Calculated properties

In₂Ga₂AlSb₅ (C222) by PET-OMat-S+D3(BJ) (machine-learned potential) → formation energy from the elements -0.05 eV atom⁻¹
Ag₂YGaGeO₆ (C2) by DFT (PBEsol) → harmonic mean of the directional hole effective masses 1.579 mₑ
Nb₃VAs₄Te₄ (C2), pressurized to 4 GPa by r2SCAN meta-GGA → calculated bandgap 0.00 eV
Ag₂PbSiO₄ (I4̄) by GW (G0W0@PBEsol) → calculated bandgap 2.19 eV
Ba₂Mg₄CoPt (Pm) by HSEsol → magnetization M 0.20 Bohr magnetons per atom
B₄N₂PAs (Cm) by RPA@r2SCAN → formation energy from the elements -0.09 eV atom⁻¹
ZrCd3 (Pm-3m) by DFT-LDA (remark: doubtful: it includes the strain energy of another functional's geometry) → formation energy from the elements -0.14 eV atom⁻¹
AuNi₄Cu₄In₃ (P3m1), pressurized to 3 GPa by HISS → volume per atom 13.6 Å3/atom
cubic lanthanum aluminate (Pm3̄m) by PBEsol+D3(BJ) → volume per atom 10.6 Å3/atom; vs experiment: volume 11.11 Å³/atom (diffraction)
Y₃GaO₆ (Cmc2₁), (001) in-plane biaxial strain of +1% by r2SCAN meta-GGA → effective mass of electrons 0.48 mₑ
B2 iron rhodium by DFT (PBEsol) (remark: doubtful: a reported test of magnetic order or of stability may not show what is said of it) → magnetization M 2.11 Bohr magnetons per atom; vs experiment: saturation moment per atom 1.85 μB (CsCl-type, polycrystal, 52.0 at.% Rh; high-temperature ferromagnetic phase, extrapolated to 0 K, magnetization)
MnFeRhGe (F4̄3m) by WC → near-Fermi-level density of states (DOS, window half-width ≈ 0.2 eV) 0.619 states/eV per atom, average electron speed at the Fermi level 1.806 10⁵ m/s, near-E_F spin polarization 89.30 %, max. atomic spin moment m_s 2.900 Bohr magnetons
Ge2STe (Pmc21) by DFT (PBEsol) (remark: doubtful: the gap is so narrow that the bands may be inverted) → harmonic mean of the directional hole effective masses 0.189 mₑ
RbAgSiBr₆ (P312) by HSE06 hybrid DFT → formation energy from the elements -0.94 eV atom⁻¹
ordered Zn₀.₇₅Cd₀.₂₅Se (Cm) by r2SCAN meta-GGA → formation energy from the elements -0.81 eV atom⁻¹
TiWMoCo (Imm2) by DFT (PBEsol) → near-Fermi-level density of states (DOS, window half-width ≈ 0.2 eV) 1.039 states/eV per atom, average electron speed at the Fermi level 3.137 10⁵ m/s, near-E_F spin polarization 5.52 %, max. atomic spin moment m_s 0.870 Bohr magnetons
Ti₃MoAl₂ (P4/mmm) by r2SCAN-L → volume per atom 16.0 Å3/atom
Rb₃RhO₄ (I4/mmm), lattice fixed to that of Cs₃RhO₄ by vdW-DF2 → near-Fermi-level density of states (DOS, window half-width ≈ 0.2 eV) 0.552 states/eV per atom, near-E_F spin polarization 98.74 %, max. atomic spin moment m_s 0.919 Bohr magnetons
Y₂ScInN₄ (I4̄m2) by PET-MAD-S 1.6 (machine-learned potential) → G_VRH 112.8 GPa, Young's modulus (Voigt–Reuss–Hill average) 278.4 GPa, elastic stiffness constant C11 316.8 GPa, elastic stiffness constant C12 89.53 GPa, elastic stiffness constant C13 109.2 GPa, elastic stiffness constant C33 321.9 GPa
BaCoO₂H (P4/mmm) by r2SCAN meta-GGA (remark: doubtful) → volume per atom 11.9 Å3/atom
WPt₂Se₃Te₃ (Cm), pressurized to 4 GPa by HSE12s+SOC → calculated bandgap 0.00 eV
Mg₂CdZnO₄ (Pm), under uniaxial strain of -0.8% in the [100] direction by DFT (PBEsol) → longest Mg bond length in the first coordination shell 2.023 Å, mean transverse normal strain 0.278 %
InBi4Se7 (P-3m1), +1% biaxial strain in the (0001) plane by r2SCAN+rVV10 → volume per atom 28.6 Å3/atom
Eu₂SiN₂O₂ (P3̄m1), pressurized to 2 GPa by DFT (PBEsol) → ΔV/V_0 -1.903 %